Calculated properties

Li1 Pt1 Ti1 Tl1 [#216]; PBE0; computed Eg^dir 2.483 eV
Mo3W5 [Pmm2]; PET-OMAD-S (machine-learned potential); mean atomic volume 15.8 Å^3/atom
Ca2Au3Ga [Cm]; r2SCAN; near-Fermi-level density of states (DOS, window half-width ≈ 0.2 eV) 0.516 states/eV per atom; Drude plasma energy ħω_p averaged over directions 4.244 eV; bulk resistivity × MFP, directional mean 16.28 10⁻¹⁶ Ω m²
Al2 Rh2 Sn1 [#164], on the lattice of Rh2In2Sn; r2SCAN; lowest q = 0 optical phonon frequency ν_opt (minus sign if imaginary) 101.0 cm⁻¹
Ba1 Sr4 Zn1 [#123]; HSE06; mean atomic volume 49.4 Å^3/atom
FrCsPb2F6 [Fm-3m], -2.4% biaxial strain in the (111) plane, other dimensions held; PBEsol; lowest q = 0 optical phonon frequency ν_opt (minus sign if imaginary) -77.14 cm⁻¹
Cl1 Lu1 Mo1 O4 [#2], +2% biaxial strain in the (001) plane, other dimensions held; r2SCAN; lowest q = 0 optical phonon frequency ν_opt (minus sign if imaginary) 65.05 cm⁻¹; average ε∞ 3.525; direction-averaged n(0) 1.878
Ag2 Cd1 I4 [#111]; HSE06 (remark: without LO-TO splitting); highest-frequency Γ mode without LO–TO splitting 139 cm⁻¹
Ga1 In1 Mn2 [#123]; PBEsol; near-Fermi-level density of states (DOS, window half-width ≈ 0.2 eV) 0.467 states/eV per atom; ⟨vF⟩ 4.136 10⁵ m/s; spin polarisation of the electronic states near the Fermi level -24.16 %; shear modulus (VRH average) 63.91 GPa; modulus of elasticity (Hill average) 164.3 GPa; c11 253.1 GPa
hexagonal LiIO₃, +1.6% biaxial strain in the (0001) plane; PBEsol; mean atomic volume 13.1 Å^3/atom [expt.: unstrained LiIO3 (P63): volume 13.44 Å³/atom (diffraction)]
C2 Cs1 Pt1 Rb1 [#156]; PET-MAD-S 1.6 (machine-learned potential); shear modulus (VRH average) 13.36 GPa; modulus of elasticity (Hill average) 35.95 GPa; c11 36.73 GPa; c12 26.90 GPa; c13 10.10 GPa; c33 261.2 GPa
Sc4NO3 [Pm-3m]; HSE06; computed band gap Eg 0.00 eV
B1 Ca1 Mg2 N3 [#194], -1.5% biaxial strain in the (0001) plane; SOGGA; mean atomic volume 13.8 Å^3/atom
Cd1 Pb3 S2 Se2 [#160], -3% uniaxial strain along [11-20]; r2SCAN; strain-induced change in total energy 4.237 meV per atom; uniaxial stress (tension positive) -1.748 GPa
Ge3 Si5 [#121]; GFN1-xTB (tight binding); lowest q = 0 optical phonon frequency ν_opt (minus sign if imaginary) 87.45 cm⁻¹
V1 W1 [#221]; LDA; near-Fermi-level density of states (DOS, window half-width ≈ 0.2 eV) 0.742 states/eV per atom; ⟨vF⟩ 6.267 10⁵ m/s; ΔE (vs. Cmmm phase) -15.09 meV per atom
Ge2 La1 Ta2 [#139]; PBEsol; lowest q = 0 optical phonon frequency ν_opt (minus sign if imaginary) 119.8 cm⁻¹; phonon-limited basal-plane resistivity at room temperature 12.14 uOhm cm; phonon-induced electrical resistivity in the c direction at room temperature 31.84 uOhm cm; λ 0.192; electronic mean free path ℓ at room temperature 13.13 nm
La1 O8 V2 Y1 [#82], -3% biaxial strain in the (100) plane; PBEsol; strain-induced change in total energy 13.54 meV per atom; average in-plane stress (tensile positive) -5.886 GPa
Cu1 In1 Pt2 [#139]; WC; computed band gap Eg 0.00 eV
Ge2 La1 Ni2 Ti1 [#164]; LAK; E_f -0.71 eV atom⁻¹
Ba2TaVN6 [Amm2]; HSE06; computed band gap Eg 0.71 eV
Ta2WAl3 [R-3m]; PBEsol; ρ0λ within the basal plane 13.41 10⁻¹⁶ Ω m²; ρ × λ parallel to the c axis 13.00 10⁻¹⁶ Ω m²; ν (Hill average) 0.258; longitudinal wave velocity of the polycrystalline aggregate 5.515 km/s; vt (polycrystal) 3.148 km/s; Debye temperature from elastic wave velocities 414.7 K
Al7 Ca2 Cu1 [#99]; PET-OMAD-S (machine-learned potential); lowest q = 0 optical phonon frequency ν_opt (minus sign if imaginary) 91.03 cm⁻¹
Cr3 W5 [#229]; rMS-RPBEl; mean atomic volume 14.2 Å^3/atom
Ca1 Mg1 Te2 [#166]; LDA; directionally averaged hole effective mass (harmonic mean) 0.307 m_e; shear modulus (VRH average) 29.49 GPa; modulus of elasticity (Hill average) 73.57 GPa; c11 86.13 GPa; c12 27.80 GPa
Mg3Hg3S4Se2 [P4mm]; PET-OMat-S (machine-learned potential) (remark: without LO-TO splitting); highest-frequency Γ mode without LO–TO splitting 246 cm⁻¹
As1 In2 P1 [#156], +2.4% biaxial strain in the (0001) plane, other dimensions held; r2SCAN (remark: without LO-TO splitting); highest-frequency Γ mode without LO–TO splitting 313 cm⁻¹
MnGa [Pm-3m]; PBEsol; near-Fermi-level density of states (DOS, window half-width ≈ 0.2 eV) 0.843 states/eV per atom; ⟨vF⟩ 3.091 10⁵ m/s; spin polarisation of the electronic states near the Fermi level -70.64 %; maximum local spin moment 1.821 Bohr magnetons
ScPt7 [Fm-3m]; LDA; near-Fermi-level density of states (DOS, window half-width ≈ 0.2 eV) 1.025 states/eV per atom
Cu1 La3 [#123]; rMS-RPBEl (remark: doubtful: it includes the strain energy of another functional's geometry); E_f -0.05 eV atom⁻¹
Ag1 K1 Se1 [#63]; OFR2; E_f -0.70 eV atom⁻¹
Cd1 Mg1 Se5 Zn3 [#160]; PBEsol; directionally averaged hole effective mass (harmonic mean) 0.320 m_e; shear modulus (VRH average) 21.23 GPa; modulus of elasticity (Hill average) 56.70 GPa; c11 86.53 GPa; c12 44.25 GPa